* β-calcium metasilicate in P-1: an estimate of Ce³⁺'s light (r2SCAN+U ΔSCF and a learned potential's force constants, scaled to measurement) estimated energy of Ce³⁺'s 5d-4f emission 3.49 eV
* Sr₃Ga₃Ge₂SbO₁₄ in P321: an estimate of Ce³⁺'s light (PBEsol ΔSCF and a learned potential's force constants, scaled to measurement) estimated energy of Ce³⁺'s 5d-4f emission 2.95 eV